First-principles data

- holmium orthovanadate in I4₁/amd, #141: HSE06 (remark: 4f levels left out) calculated least direct gap 4.48 eV; vs measured: band gap 3.79 eV (optical absorption)
- rhombohedral antimony telluride in R3̄m, #166: HSE06 calculated least direct gap 0.44 eV, calculated band gap with spin-orbit coupling 0.00 eV; vs measured: band gap 0.3 eV (tetradymite, 298 K)
- Tb₂SeF₄ in R3̄m, #166: HSE06 (remark: 4f levels left out) calculated least direct gap 4.33 eV, calculated band gap with spin-orbit coupling 4.14 eV
- Ag₂MgGeO₄ in I4̄, #82: HSE06 calculated least direct gap 2.18 eV, calculated band gap with spin-orbit coupling 1.93 eV
- Tl₂Ag₂TiS₄ in I4̄2m, #121: r²SCAN+rVV10 calculated least direct gap 2.19 eV
- Ag2ZnSnTe4 in I-4: HSE06 calculated least direct gap 0.86 eV, calculated band gap with spin-orbit coupling 0.63 eV
- Bi₃AlO₆ in Cmc2₁, #36: HSE06 calculated least direct gap 3.76 eV
- Y₃Si₃O₁₀F in P2₁/c, #14: HSE06 calculated least direct gap 7.07 eV
- zinc orthostannate in P4₁22, #91: HSE06 calculated least direct gap 3.29 eV
- ordered Rb₀.₇₅Li₀.₂₅O₂ in I4/mmm, #139: HSE06 calculated least direct gap 0.46 eV, calculated band gap with spin-orbit coupling 0.31 eV, density 3.01 g/cm³, energy above competing phases 117 meV/atom
- BiMgScSe₄ in P2/m, #10: HSE06 calculated least direct gap 1.87 eV, calculated band gap with spin-orbit coupling 1.24 eV
- CuInSiS₄ in I4̄, #82: r²SCANh calculated least direct gap 2.69 eV, calculated band gap with spin-orbit coupling 2.62 eV, density 3.65 g/cm³, energy above competing phases -7 meV/atom
- CaPrCrO₄ in Cmc2₁, #36: HSE06 (remark: 4f levels left out) calculated least direct gap 4.36 eV
- La₂Sn₃O₉ in P6₃/mmc, #194: HSE06 calculated least direct gap 3.43 eV, calculated band gap with spin-orbit coupling 3.42 eV, density 6.12 g/cm³, energy above competing phases 242 meV/atom
- lithium arsenide in P6₃/mmc, #194: HSE06 calculated least direct gap 2.51 eV, calculated band gap with spin-orbit coupling 1.08 eV
- chalcopyrite CuBSe₂: HSE06+D3 calculated least direct gap 2.27 eV, density 5.91 g/cm³, energy above competing phases -37 meV/atom
- Y₄N₂Se₂S in C2/m, #12: r²SCAN calculated least direct gap 1.82 eV
- In2MoO6 in P42/mnm: HSE06 calculated least direct gap 2.40 eV, calculated band gap with spin-orbit coupling 2.40 eV, density 6.37 g/cm³
- trigonal tellurium in P3₁21, #152: HSE06 calculated least direct gap 0.63 eV, calculated band gap with spin-orbit coupling 0.38 eV; vs measured: band gap 0.34 eV (298 K), band gap 0.33 eV
- InGa3O6 in P-1: HSE06 calculated least direct gap 3.78 eV, calculated band gap with spin-orbit coupling 3.76 eV, density 6.12 g/cm³, energy above competing phases 12 meV/atom; vs measured: (In0.25Ga0.75)2O3 (alloy): band gap 4.55 eV (film); In0.5Ga1.5O3 (alloy, monoclinic beta-Ga2O3 type (dominant), C2/m): band gap 4.55 eV (film)
- Au₃SbSe₂S₂ in C2, #5: HSE06 calculated least direct gap 1.34 eV, calculated band gap with spin-orbit coupling 1.14 eV
- NaSr3TaO6 in R-3c: HSE06 calculated least direct gap 5.47 eV
- LiAg₃Mn₂O₆ in C2/m, #12: r²SCAN+U calculated least direct gap 1.51 eV
- YInTe₃ in R3m, #160: HSE06 calculated least direct gap 1.15 eV